First-principles data

We ran rev-vdW-DF2 on Ba4 S1 Se3 (space group #166) (with the lattice vectors of Pb4SSe3) and found that its calculated band gap Eg is 1.39 eV. We ran HSE06 on Ge1 O8 Si2 Sn1 (space group #35) and found that its calculated band gap Eg is 4.39 eV. When Al1 N5 Sc4 (space group #71) is calculated with OFR2, the calculated band gap Eg is 0.34 eV. When Ru4NiPt3P4 (space group P-43m) is calculated with HSE06, the calculated band gap Eg is 0.00 eV. When Se1 Te2 (space group #186) is calculated with HSE06+D3(BJ), the calculated band gap Eg is 0.64 eV. We ran r²SCAN on beta-Zn2P2O7 (space group C2/m) and found that its calculated band gap Eg is 4.56 eV. We ran HSE06 on TiHfC2 (space group R-3m) (on the lattice of TiVC2) and found that its calculated band gap Eg is 0.00 eV. Measurements on unstrained LiTaO3 (R3c) find a band gap of 4.7 eV. We ran DD-PBE0 on ferroelectric LiTaO3 (uniaxially strained by +1.5% along [0001]) and found that its calculated band gap Eg is 5.77 eV. We ran HSE06 on K1 Nb1 O6 Y2 (space group #146) and found that its calculated band gap Eg is 5.28 eV. When Al1 Ca1 Rh1 Si2 (space group #119) is calculated with HSE06, the calculated band gap Eg is 0.00 eV. We ran HSE06+D3(BJ) on Hf1 Pt2 Se6 (space group #164) (8 GPa) and found that its calculated band gap Eg is 0.00 eV. When Al1 Ga1 N3 Sc1 (space group #44) (2.5 GPa) is calculated with evGW@r2SCAN, the calculated band gap Eg is 3.52 eV. We ran r²SCAN on Br6 K2 La1 Rb1 (space group #146) (with the lattice vectors of RbK2LaI6) and found that its calculated band gap Eg is 4.35 eV. We ran SG4 on S5 Se1 Sn3 (space group #156) and found that its calculated band gap Eg is 0.82 eV. When Pd4 Se1 Te7 (space group #156) is calculated with HSE06, the calculated band gap Eg is 0.00 eV. When La6Al3ZnCd2 (space group Cmmm) is calculated with vdW-DF3-opt2, the calculated band gap Eg is 0.00 eV. When Al6 Ti1 V1 (space group #123) is calculated with HSE06, the calculated band gap Eg is 0.00 eV. We ran PBEsol on Ge3 O8 Si1 (space group #81) (biaxially strained by +1.2% in the (001) plane) and found that its calculated band gap Eg is 4.09 eV. In the lab, NiC2N2S2 (C2/m) shows a band gap of 2.5 eV (powder, diffuse reflectance). When NiC2N2S2 (space group P-1) is calculated with LDA, the calculated band gap Eg is 0.16 eV. We ran PBEsol on Cu1 Ga5 Zr3 (space group #189) and found that its calculated band gap Eg is 0.00 eV. We ran LAK on Sc2O2S (space group P-3m1) (-1.5% uniaxial strain along [0001]) and found that its calculated band gap Eg is 2.81 eV. Experiment gives unstrained SrTe (Fm-3m) a smallest direct gap of 3.6 eV (optical spectroscopy). When SrTe (space group P63/mmc) (+2.4% uniaxial strain along [11-20], other dimensions held) is calculated with HSE06, the calculated band gap Eg is 2.60 eV. We ran HSE06 on Au1 Pd2 Sb1 Sn1 (space group #156) and found that its calculated band gap Eg is 0.00 eV. When I1 Li2 O6 Y1 (space group #148) is calculated with mBJ, the calculated band gap Eg is 4.56 eV. When Li2 Mg1 N2 Zn1 (space group #160) is calculated with WC, the calculated band gap Eg is 1.41 eV. We ran HISS on Bi1 Br2 Ca1 Cl1 Pb2 (space group #123) and found that its calculated band gap Eg is 0.00 eV. We ran PBEsol+DMFT on pyrophanite (TiMnO3) (remark: not the ground state; doubtful: differences from other cells or methods may come from unequal k-meshes, smearings or other settings) and found that its calculated band gap Eg is 3.42 eV. When Mg2 Mn2 Se1 Te3 (space group #115) is calculated with PBEsol (remark: not the ground state; doubtful: the gap is so narrow that the bands may be crossed or inverted), the calculated band gap Eg is 0.09 eV. We ran LDA on Ba1 Cl4 Sr1 (space group #166) and found that its calculated band gap Eg is 4.91 eV. When Fe1 Nb1 Ti2 V2 (space group #12) is calculated with HSE12s, the calculated band gap Eg is 0.00 eV. We ran WC on CdGa2Te2Se2 (space group C2) and found that its calculated band gap Eg is 0.98 eV. We ran DD-RSH-CAM on Ag1 Al2 C2 Cl8 Cu1 O2 (space group #1) (uniaxially strained by -0.75% along [010]) and found that its calculated band gap Eg is 8.35 eV.